Computed values

Formula  Symmetry  System  Theory  Remark  Result  expt.
half-Heusler titanium cobalt antimonide  F-43m  -  GW (G0W0@PBE)  -  calculated band gap 1.47 eV  -
In  I4/mmm  +1.5% biaxial strain in the (001) plane  DFT-LDA  -  resistivity times mean free path, ρλ (in the basal plane) 7.019 10⁻¹⁶ Ω m²; resistivity times mean free path, ρλ (along c) 7.549 10⁻¹⁶ Ω m²  -
SrAg  P4/mmm  -  DFT (PBE)  -  volume 30.5 Å³/atom  SrAg (Pnma): volume = 31.59 Å³/atom (diffraction)
YCu  Pm-3m  -  DFT (PBEsol)  -  phonon-limited resistivity at 300 K 17.4 μΩ cm  -
rhombohedral barium metatitanate  -  external pressure of 5 GPa  DFT (PBEsol)  -  lowest optical phonon at the zone centre (negative if imaginary) 130.8 cm⁻¹  -
Ti2Pt2GeSi  P-4m2  +4.5% shear, axes [001] and [110]  PET-OMAD-S (machine-learned potential)  -  mean lattice thermal conductivity at 300 K 21.53 W/(m K); lattice thermal conductivity across the c axis at 300 K 21.81 W/(m K); lattice thermal conductivity along the c axis at 300 K 20.98 W/(m K); mean lattice thermal conductivity at 300 K with a single isotope of each element 22.07 W/(m K)  -
GaInN2  P-4m2  -  DFT (PBEsol)  -  density 6.616 g/cm³; mean distance to the nearest neighbour 2.015 Å; lattice constant a 3.339 Å; lattice constant c 4.786 Å; mean distance from the In site to its 4 nearest neighbours 2.141 Å  -
B2NP  P-4m2  -  r2SCAN meta-GGA  -  calculated band gap 0.70 eV  -
RhNiAl2  P4/mmm  -  DFT (PBEsol)  -  elastic constant C13 161.0 GPa; elastic constant C33 246.3 GPa; elastic constant C44 122.9 GPa; Poisson's ratio (Hill average) 0.304; longitudinal speed of sound in a polycrystal 6.522 km/s; transverse speed of sound in a polycrystal 3.460 km/s  -
Hf4SiGe3S4  I-42m  -  PET-OMAD-S (machine-learned potential)  -  transverse speed of sound in a polycrystal 2.914 km/s; elastic Debye temperature 376.9 K  -
cubic barium difluoride  -  external pressure of 2.5 GPa  DFT (PBE)  doubtful  hole mass (harmonic mean over directions) 3.884 m_e  -
Ti2CN  R-3m  -  DFT (PBEsol)  -  density of states within about 0.2 eV of the Fermi level 0.324 states/eV per atom; mean Fermi velocity 6.124 10⁵ m/s; Drude plasma energy (mean over directions) 6.293 eV; Drude plasma energy (in the basal plane) 6.333 eV; Drude plasma energy (along c) 6.212 eV; resistivity times mean free path, ρλ (mean over directions) 8.489 10⁻¹⁶ Ω m²  -
ε-HfH2  I4/mmm  -  DFT (PBEsol)  -  resistivity times mean free path, ρλ (in the basal plane) 19.32 10⁻¹⁶ Ω m²; resistivity times mean free path, ρλ (along c) 17.85 10⁻¹⁶ Ω m²; Poisson's ratio (Hill average) 0.394; longitudinal speed of sound in a polycrystal 4.140 km/s; transverse speed of sound in a polycrystal 1.731 km/s; elastic Debye temperature 286.0 K  -
CdZn2S2Te  P3m1  -  DFT (PBEsol)  -  formation energy -0.56 eV/atom  -
HfGa2  P6/mmm  -  PET-MAD-S 1.6 (machine-learned potential)  doubtful: it relaxed to a cell whose proportions differ from the given one's by over 8%  elastic constant C11 87.67 GPa; elastic constant C12 98.08 GPa; elastic constant C13 74.87 GPa; elastic constant C33 120.5 GPa; elastic constant C44 81.79 GPa  -
Al  I41/amd  -  r2SCAN meta-GGA  -  calculated band gap 0.00 eV  Al (Fm-3m): band gap = 0 eV (a metal, no gap)